AgF<sub>4</sub> in Cmc2<sub>1</sub> / PBE / mean atomic volume 17.7 Å3/atom
BaPtN in Cmcm / r2SCAN+rVV10 / mean atomic volume 22.5 Å3/atom
MnAlBO4 in Pnma / r2SCAN+U / mean atomic volume 9.3 Å3/atom
Tl<sub>3</sub>As in Pm-3m / r2SCAN / mean atomic volume 27.9 Å3/atom
Ru3SnB in Pm-3m / PBE / mean atomic volume 14.1 Å3/atom
Pb<sub>2</sub>Zn(BO<sub>3</sub>)<sub>2</sub> in C2, nonmagnetic calculation / r2SCAN+rVV10 / mean atomic volume 11.7 Å3/atom
TmScO<sub>3</sub> in R32 / r2SCAN / mean atomic volume 12.7 Å3/atom
NaZnP in P-62m / LAK / mean atomic volume 17.8 Å3/atom
chalcopyrite ZnGeAs<sub>2</sub> / HSE06 / mean atomic volume 22.8 Å3/atom; vs experimental value: volume 22.40 Å³/atom (diffraction)
Na<sub>3</sub>BiO<sub>4</sub> in Cmmm / r2SCAN / mean atomic volume 12.9 Å3/atom; vs experimental value: Na3BiO4 (P2/c): volume 13.08 Å³/atom (diffraction)
Mn<sub>4</sub>CoGe<sub>4</sub> in Pmm2 / r2SCAN / mean atomic volume 15.4 Å3/atom
Ca<sub>2</sub>FeO<sub>3</sub>Br in P4/nmm / r2SCAN / mean atomic volume 15.8 Å3/atom
PbO in Pmn2<sub>1</sub> / rev-vdW-DF2 / mean atomic volume 19.3 Å3/atom; vs experimental value: PbO (P4/nmm): volume 19.84 Å³/atom (diffraction)
InRh(BO<sub>3</sub>)<sub>2</sub> in R-3 / r2SCAN+rVV10 / mean atomic volume 9.7 Å3/atom
CoMoI<sub>6</sub> in P1 / r2SCAN+U+rVV10 / mean atomic volume 34.2 Å3/atom
LiV4O8 in Cc / r2SCAN+U / mean atomic volume 9.4 Å3/atom
AcGa2Si2 in I4/mmm / r2SCAN / mean atomic volume 20.9 Å3/atom
SmN in P6<sub>3</sub>mc / PBE / mean atomic volume 19.1 Å3/atom; vs experimental value: SmN (Fm-3m): volume 16.08 Å³/atom (diffraction)
Cs<sub>2</sub>LaS<sub>2</sub> in R-3m / r2SCAN+rVV10 / mean atomic volume 42.1 Å3/atom
α-Ca(BH<sub>4</sub>)<sub>2</sub> in Fddd / HSE06 / mean atomic volume 9.7 Å3/atom
NdSmMg<sub>2</sub>Ag<sub>4</sub> in P4/mmm / PBE / mean atomic volume 22.6 Å3/atom
K3Li(NO3)4 in R3 / r2SCANh / mean atomic volume 15.8 Å3/atom
ZnSnF<sub>6</sub> in R-3 / r2SCAN+U / mean atomic volume 13.3 Å3/atom; vs experimental value: volume 13.55 Å³/atom (diffraction)
Ra<sub>2</sub>LaBiO<sub>6</sub> in P-3m1 / r2SCANh / mean atomic volume 21.0 Å3/atom